DFT results

Compound & Space group & System & Theory & Remark & Result & lab value \\
\hline
HfNbNO3 & P21 & - & HSE & - & theoretical band gap 3.80 eV & - \\
tetragonal Zn$_{4}$ZrP$_{2}$As$_{2}$ & No. 123 & - & MACE-MPA-0 (machine-learned potential) & - & mean atomic volume 20.2 A^3/atom & - \\
orthorhombic OsRh$_{3}$B$_{8}$ & No. 38 & -2.4% biaxial strain in the (001) plane & SevenNet-l3i5 (machine-learned potential) & - & E$_{strained}$ − E$_{unstrained}$ 15.46 meV atom⁻¹; average in-plane stress (tensile positive) -11.57 GPa & - \\
matlockite (PbFCl) & P4/nmm & +3% biaxial strain in the (001) plane & GGA-PBE & - & softest optical mode frequency at q = 0 (negative if unstable) 16.81 1/cm; average ε$_{∞}$ 4.495; static refractive index n(0) averaged over directions 2.120; extraordinary minus ordinary refractive index -0.069 & unstrained PbFCl (matlockite, P4/nmm): refractive index = 2.1 (at 589 nm) \\
rhombohedral ordered Hg$_{0.5}$Zn$_{0.5}$Se$_{0.5}$Te$_{0.5}$ & No. 160 & +2% uniaxial strain along [11-20] & GGA-PBE & - & average strain perpendicular to the loading direction -0.617 % & - \\
cristobalite-type boron orthophosphate & No. 82 & - & r²SCAN & - & static relative permittivity 4.8 & - \\
AgAlS2 & P3m1 & +1% uniaxial strain along [1-100] & PET-MAD-S 1.6 (machine-learned potential) & - & mean atomic volume 18.5 A^3/atom & unstrained AgAlS2 (P3m1): volume = 18.14 Å³/atom (diffraction) \\
α-trisilicon tetranitride & No. 159 & -2.25% biaxial strain in the (0001) plane, other dimensions held & SevenNet-0 (machine-learned potential) & - & E$_{strained}$ − E$_{unstrained}$ 18.13 meV atom⁻¹; average in-plane stress (tensile positive) -12.72 GPa & - \\
tetragonal SnCSi$_{6}$ & No. 111 & - & LAK & - & theoretical band gap 0.18 eV & - \\
rhombohedral elemental antimony & - & +1% uniaxial strain along [11-20] & PET-OMAD-S (machine-learned potential) & - & E$_{strained}$ − E$_{unstrained}$ 0.605 meV atom⁻¹; uniaxial stress (+ tensile, − compressive) 0.640 GPa & - \\
tetragonal BaSe$_{3}$ (barium triselenide) & No. 113 & -1.5% uniaxial strain along [100] & PET-OMat-S (machine-learned potential) & - & E$_{strained}$ − E$_{unstrained}$ 0.546 meV atom⁻¹; uniaxial stress (+ tensile, − compressive) -0.394 GPa & - \\
monoclinic GaInO$_{3}$ & - & - & GGA-PBEsol & doubtful & direction-averaged hole mass m$_{h}$ (harmonic mean) 2.190 mₑ & - \\
tetragonal MnFe$_{2}$Ni$_{9}$ & No. 123 & +1.5% biaxial strain in the (110) plane & SevenNet-l3i5 (machine-learned potential) & - & E$_{strained}$ − E$_{unstrained}$ 5.126 meV atom⁻¹; average in-plane stress (tensile positive) 4.892 GPa & - \\
tetragonal ordered Ba$_{0.5}$Sr$_{0.5}$NbO$_{3}$ & No. 123 & - & GGA-PBE & - & mean atomic volume 13.7 A^3/atom & - \\
ilmenite-type zinc metasilicate & No. 148 & +0.75% uniaxial strain along [1-100] & GGA-PBE & - & E$_{strained}$ − E$_{unstrained}$ 0.478 meV atom⁻¹; uniaxial stress (+ tensile, − compressive) 2.154 GPa & - \\
MgZnO2 & Cm & -1% biaxial strain in the (010) plane & LDA & - & direction-averaged hole mass m$_{h}$ (harmonic mean) 0.855 mₑ; E$_{strained}$ − E$_{unstrained}$ 1.272 meV atom⁻¹; average in-plane stress (tensile positive) -1.700 GPa & - \\
hexagonal RbF (rubidium fluoride) & No. 194 & - & LDA & - & softest optical mode frequency at q = 0 (negative if unstable) 58.60 1/cm & - \\
monoclinic MgCuGe$_{2}$O$_{4}$ & No. 6 & - & GGA-PBE & doubtful & magnetic moment 0.06 μB/atom & - \\
monoclinic LuInSi$_{2}$O$_{7}$ & No. 5 & - & HSE03 & - & theoretical band gap 5.15 eV & - \\
monoclinic Ge$_{2}$SiN$_{4}$ & No. 9 & at 4 GPa & PET-MAD-S 1.6 (machine-learned potential) & - & mean atomic volume 10.5 A^3/atom & - \\
monoclinic CrMn$_{3}$Te$_{4}$ & No. 12 & - & r²SCAN & - & electronic density of states at the Fermi level N(E$_{F}$) 0.326 states/eV per atom; spin polarization P close to the Fermi level -99.86 %; largest on-site spin moment 4.295 μ_B & - \\
PdNiGe2 & Pmn21 & +0.75% biaxial strain in the (001) plane & PET-OMat-S (machine-learned potential) & - & E$_{strained}$ − E$_{unstrained}$ 0.826 meV atom⁻¹; average in-plane stress (tensile positive) 1.144 GPa & - \\
cubic TlO$_{4}$Cl & No. 216 & +1.5% biaxial strain in the (110) plane & r²SCAN & doubtful & direction-averaged hole mass m$_{h}$ (harmonic mean) 3.458 mₑ & - \\
monoclinic ZrPtS$_{4}$ & No. 10 & +3% uniaxial strain along [001], other dimensions held & LDA (VWN) & - & theoretical band gap 0.50 eV & - \\